First-principles data

We ran PBE+D3 on ordered Cd0.5Hg0.5Se (No. 156) (ε_biax = -3% in the (11-20) plane) (remark: without LO-TO splitting) and found that its highest phonon wavenumber at q = 0 (without LO–TO splitting) is 190 cm-1. Experiment gives CsCl (Pm-3m) a highest zone-centre phonon of 101 cm⁻¹ (film, far-infrared transmission). When α-CsCl (Pm-3m) is calculated with revPBE (remark: without LO-TO splitting), the highest phonon wavenumber at q = 0 (without LO–TO splitting) is 67 cm-1. When MgCd2S2Se (No. 156) (ε_biax = -2.4% in the (11-20) plane) is calculated with MACE-MPA-0 (machine-learned potential) (remark: without LO-TO splitting), the highest phonon wavenumber at q = 0 (without LO–TO splitting) is 335 cm-1. Experiment gives unstrained Al2O3 (corundum, R-3c) a highest zone-centre phonon of 751 cm⁻¹ (ceramic, Raman backscattering). We ran rigid-ion Morse (force field) on theta-Al2O3 ([010] axis strained uniaxially by +1%) (remark: without LO-TO splitting) and found that its highest phonon wavenumber at q = 0 (without LO–TO splitting) is 929 cm-1. We ran GGA-PBEsol on TiSi (No. 65) (ε_biax = +0.5% in the (010) plane) (remark: without LO-TO splitting) and found that its highest phonon wavenumber at q = 0 (without LO–TO splitting) is 360 cm-1. We ran GGA-PBE on Na2NiO2 (No. 139) (remark: without LO-TO splitting) and found that its highest phonon wavenumber at q = 0 (without LO–TO splitting) is 795 cm-1. We ran PET-OMAD-S (machine-learned potential) on Cd5BeSe6 (No. 164) (remark: without LO-TO splitting) and found that its highest phonon wavenumber at q = 0 (without LO–TO splitting) is 320 cm-1. We ran MACE-MPA-0 (machine-learned potential) on MnTiAsBi (P3m1) (remark: without LO-TO splitting) and found that its highest phonon wavenumber at q = 0 (without LO–TO splitting) is 212 cm-1. We ran EAM (force field) on Co6PtNi (No. 187) (remark: without LO-TO splitting) and found that its highest phonon wavenumber at q = 0 (without LO–TO splitting) is 311 cm-1. When Al5InN6 (No. 157) (ε_biax = -3% in the (0001) plane) is calculated with GGA-PBE (remark: without LO-TO splitting), the highest phonon wavenumber at q = 0 (without LO–TO splitting) is 786 cm-1. When Bi2RuAlO6 (No. 148) is calculated with MACE-MPA-0 (machine-learned potential) (remark: without LO-TO splitting), the highest phonon wavenumber at q = 0 (without LO–TO splitting) is 578 cm-1. When a free-standing 2D crystal of MgI2 (uniaxially strained in-plane by -1.6%, normal to a shortest lattice vector) is calculated with MACE-MPA-0 (machine-learned potential) (remark: without LO-TO splitting), the highest phonon wavenumber at q = 0 (without LO–TO splitting) is 296 cm-1. When InBGaAl2N5 (No. 160) is calculated with PET-OMAD-S (machine-learned potential) (remark: without LO-TO splitting), the highest phonon wavenumber at q = 0 (without LO–TO splitting) is 1105 cm-1. Measurements on unstrained CoSi (B20 cubic, P213) find a highest zone-centre phonon of 423.4 cm⁻¹ (single crystal, 40 K, inelastic neutron scattering). When FeSi-type CoSi (ε_biax = +0.5% in the (111) plane) is calculated with PET-MAD-S 1.6 (machine-learned potential) (remark: without LO-TO splitting), the highest phonon wavenumber at q = 0 (without LO–TO splitting) is 436 cm-1. We ran MACE-MPA-0 (machine-learned potential) on Pb2SnSe3 (No. 164) (2 GPa) (remark: without LO-TO splitting) and found that its highest phonon wavenumber at q = 0 (without LO–TO splitting) is 166 cm-1. When Sr2RuSnO6 (No. 225) is calculated with MACE-MPA-0 (machine-learned potential) (remark: without LO-TO splitting), the highest phonon wavenumber at q = 0 (without LO–TO splitting) is 766 cm-1. When unstrained AlAs (zinc blende, F-43m) is measured, the highest zone-centre phonon is 363 cm⁻¹ (Raman). When zinc-blende AlAs (F-43m) (-0.75% uniaxial strain along [111]) is calculated with MACE-MPA-0 (machine-learned potential) (remark: without LO-TO splitting), the highest phonon wavenumber at q = 0 (without LO–TO splitting) is 333 cm-1. Experimentally, unstrained GaAs (F-43m) has a highest zone-centre phonon of 269.1 cm⁻¹ (polycrystal, 295 K, micro-Raman). We ran PBE+D3(BJ) on GaAs (ε_biax = +1.5% in the (001) plane) (remark: without LO-TO splitting) and found that its highest phonon wavenumber at q = 0 (without LO–TO splitting) is 272 cm-1. We ran PET-OMAD-S (machine-learned potential) on GaAlNSb (No. 187) (remark: without LO-TO splitting) and found that its highest phonon wavenumber at q = 0 (without LO–TO splitting) is 445 cm-1. We ran MACE-MPA-0 (machine-learned potential) on ordered Cs0.5K0.5NbO3 (No. 123) (remark: without LO-TO splitting) and found that its highest phonon wavenumber at q = 0 (without LO–TO splitting) is 758 cm-1. We ran PET-OMat-S (machine-learned potential) on hcp Rh (P63/mmc) (+0.8% uniaxial strain along [11-20]) (remark: without LO-TO splitting) and found that its highest phonon wavenumber at q = 0 (without LO–TO splitting) is 245 cm-1. When Al6PAs4Sb (No. 146) is calculated with PET-OMAD-S (machine-learned potential) (remark: without LO-TO splitting), the highest phonon wavenumber at q = 0 (without LO–TO splitting) is 404 cm-1. In experiments on SiO2 (P43212), the highest zone-centre phonon is 1196 cm⁻¹ (powder, infrared spectroscopy). When α-cristobalite SiO2 (P43212) is calculated with DFT-LDA (remark: without LO-TO splitting), the highest phonon wavenumber at q = 0 (without LO–TO splitting) is 1188 cm-1. In the lab, unstrained MoP (P-6m2) shows a highest zone-centre phonon of 409 cm⁻¹ (single crystal, Raman at room temperature). We ran SevenNet-l3i5 (machine-learned potential) on WC-type MoP (under biaxial strain of +2.4% in the (0001) plane, other dimensions fixed) (remark: without LO-TO splitting) and found that its highest phonon wavenumber at q = 0 (without LO–TO splitting) is 352 cm-1. We ran MACE-MPA-0 (machine-learned potential) on YAl3O6 (No. 146) (remark: without LO-TO splitting) and found that its highest phonon wavenumber at q = 0 (without LO–TO splitting) is 735 cm-1. We ran MACE-MPA-0 (machine-learned potential) on La4Hf3O12 (No. 148) (remark: without LO-TO splitting) and found that its highest phonon wavenumber at q = 0 (without LO–TO splitting) is 718 cm-1. We ran PET-OMat-S (machine-learned potential) on Co4Fe2InGe (No. 129) (remark: without LO-TO splitting) and found that its highest phonon wavenumber at q = 0 (without LO–TO splitting) is 272 cm-1. When MgCdHgTe3 (No. 156) is calculated with DFT-LDA (remark: without LO-TO splitting), the highest phonon wavenumber at q = 0 (without LO–TO splitting) is 266 cm-1. When inverse perovskite Ca3PbO ([110] axis strained uniaxially by +1%) is calculated with GGA-PBEsol (remark: without LO-TO splitting), the highest phonon wavenumber at q = 0 (without LO–TO splitting) is 289 cm-1. When Te (P3121) is measured, the highest zone-centre phonon is 142 cm⁻¹ (Raman). When trigonal Te (No. 152) is calculated with PBE+D3(BJ) (remark: without LO-TO splitting), the highest phonon wavenumber at q = 0 (without LO–TO splitting) is 128 cm-1. When ordered Mg0.4Zn0.6O (No. 44) is calculated with rigid-ion Morse (force field) (remark: without LO-TO splitting), the highest phonon wavenumber at q = 0 (without LO–TO splitting) is 660 cm-1. When ordered Sn0.25Si0.75O2 (No. 12) is calculated with GGA-PBE (remark: without LO-TO splitting), the highest phonon wavenumber at q = 0 (without LO–TO splitting) is 847 cm-1.